First-principles data

CaPb₂SnTe₄ (#10), ε_[001] = +2.4%, uniaxial by PBEsol → strain energy E_s 2.596 meV/atom, uniaxial stress (tension positive) 1.084 GPa
SnPb₃STeSe₂ (#25), ε_[100] = -1%, uniaxial by PBEsol0 → computed direct band gap 1.285 eV
Sr₃Hf₃Sb₂P₄ (#2) by optB86b-vdW (remark: doubtful: it includes the strain energy of another functional's geometry) → ΔE_f -1.07 eV per atom
WInO4 (Cmmm) by PET-MAD-S 1.6 (machine-learned potential) (remark: without LO-TO splitting) → ω_max(Γ) 867 cm-1
ZrNiSi2 (P4/nmm) by r²SCAN-L → computed bandgap energy 0.00 eV
LiYC (#216) by PBEsol → volume per atom 14.9 Å³/atom
In₂AgSn₂ (#156) by r²SCAN → bulk resistivity × MFP, c direction 8.617 10⁻¹⁶ Ω m²
HfAuAg2 (I4/mmm) by PBEsol → C13 128.0 GPa, C33 171.8 GPa, C44 74.20 GPa, orientationally averaged unscreened plasma frequency 4.511 eV, ħω_p,ab 5.020 eV, c-axis Drude plasma frequency 3.261 eV
Zn₅S₂Se₃ (#166) by HISS → volume per atom 17.7 Å³/atom
orthorhombic perovskite potassium niobate, -1.2% (001) biaxial strain by r²SCAN → lowest optical-branch frequency at the BZ center (negative for an imaginary mode) 146.2 cm-1, one-third of the trace of the high-frequency dielectric tensor 4.868, polarization-averaged long-wavelength refractive index 2.206; vs observed: unstrained KNbO3 (Amm2): electronic permittivity = 4.69, refractive index = 2.33 (at 633 nm)
Fe₂CoIr₆ (#162), +3% (0001) biaxial strain by PBEsol → lowest optical-branch frequency at the BZ center (negative for an imaginary mode) 79.39 cm-1
TlGa₃Al₂P₆ (#156) by r²SCAN → a 3.909 Å, c-axis lattice parameter 19.43 Å, volumetric mass density 4.219 g/cc, ⟨d_NN⟩ 2.384 Å
CaZn5O6 (P31m) by PET-MAD-S 1.6+D3(BJ) (machine-learned potential) → Hill-averaged shear modulus G_H 32.75 GPa, polycrystalline Young's modulus (Hill) 90.88 GPa, C11 183.1 GPa, C12 122.3 GPa, C13 106.8 GPa, C33 174.5 GPa
Ag₂LiRhH₆ (#164) by r²SCAN → volumetric mass density 4.570 g/cc, ⟨d_NN⟩ 1.747 Å, a 5.163 Å, c-axis lattice parameter 5.220 Å, average distance d_avg from Ag to the 9 nearest atoms 2.576 Å
Ti₂WSi₆ (#21) by r²SCAN → volumetric mass density 6.039 g/cc, ⟨d_NN⟩ 2.534 Å, a 4.686 Å, cell length b 8.113 Å, c-axis lattice parameter 6.483 Å, average distance from the Ti site to its 10 nearest neighbors 2.646 Å
ordered chalcopyrite zinc tin phosphide by DD-r²SCANH+SOC → computed direct band gap 1.695 eV; vs observed: band gap = 1.66 eV (298 K, direct)
3R-tantalum diselenide (#160), at 4 GPa by r²SCAN+D3(BJ) (remark: without LO-TO splitting) → ω_max(Γ) 262 cm-1
BaSrAg₂Zn₂ (#164) by r²SCAN → room-temperature resistivity 21.6 uOhm cm
TiSi₄C₅ (#160) by GFN1-xTB (tight binding) → computed direct band gap 0.926 eV
Ga₃AlP₃N (#25) by MACE-MPA-0 (machine-learned potential) → largest normal-mode wavenumber at the simulation cell's Brillouin-zone center 477.5 cm-1
Hf₄C (#221) by MS-PBEl (remark: doubtful) → density of electronic states g(E) within roughly 0.2 eV on either side of the Fermi level 1.186 states/eV per atom
Cu₂ZnSiS₂Se₂ (#5) by HSE06 → computed bandgap energy 2.05 eV
AgZnPO4 (I-4) by MS0 → electron band mass 0.43 m_e
Ba2MnTeO6 (Fm-3m), -0.75% biaxial strain in the (001) plane by PBEsol (remark: not the ground state) → volume per atom 13.5 Å³/atom; vs observed: unstrained Ba2MnTeO6 (Fm-3m): volume = 13.82 Å³/atom (2 K, diffraction)
AlBAsSb (#25), -0.5% (001) biaxial strain by r²SCAN (remark: without LO-TO splitting) → ω_max(Γ) 570 cm-1
AgIn2PS2 (I-4m2) by MACE-MPA-0 (machine-learned potential) → bulk modulus 55 GPa
ZnHf₄InC₂ (#187) by PBEsol → bulk modulus 136 GPa
MgCaAuAg (#216) by MS0 → volume per atom 21.0 Å³/atom
CaYZn (#107) by PBEsol → lowest optical-branch frequency at the BZ center (negative for an imaginary mode) 122.2 cm-1, ab-plane electron-phonon resistivity at room temperature 79.76 uOhm cm, phonon resistivity ρ_ph parallel to c at room temperature 112.0 uOhm cm, electron-phonon coupling constant λ 0.495, electron mean free path at room temperature 2.540 nm
HgZnCdSe₃ (#9), ε_[010] = +2%, uniaxial by HSE06 → computed direct band gap 1.032 eV, strain energy E_s 1.860 meV/atom, uniaxial stress (tension positive) 1.107 GPa
Al₂O₃ (aluminum oxide) (#12) by r²SCAN (remark: without LO-TO splitting) → ω_max(Γ) 879 cm-1; vs observed: Al2O3 (corundum, R-3c): highest zone-centre phonon = 751 cm⁻¹ (ceramic, Raman backscattering)
Al₄GaPAs₄ (#160) by GFN1-xTB (tight binding) → Hill-averaged shear modulus G_H 30.01 GPa, polycrystalline Young's modulus (Hill) 78.16 GPa, C11 113.4 GPa, C12 45.71 GPa, C13 38.43 GPa, C33 120.5 GPa